- ordered In₀.₂₅Ga₀.₇₅N (Cm, monoclinic): DFT (r2SCAN) calculated band gap 1.39 eV [experimental value: In0.25Ga0.75N (alloy, P63mc): band gap 2.55 eV (film, 105 nm, 295 K, optical transmission)]
- raspite (PbWO4) (P21/c): hybrid DFT (HSE06) calculated least direct gap 3.95 eV [experimental value: optical gap 3.75 eV (6 K, exciton band from reflectance with Kramers-Kronig analysis)]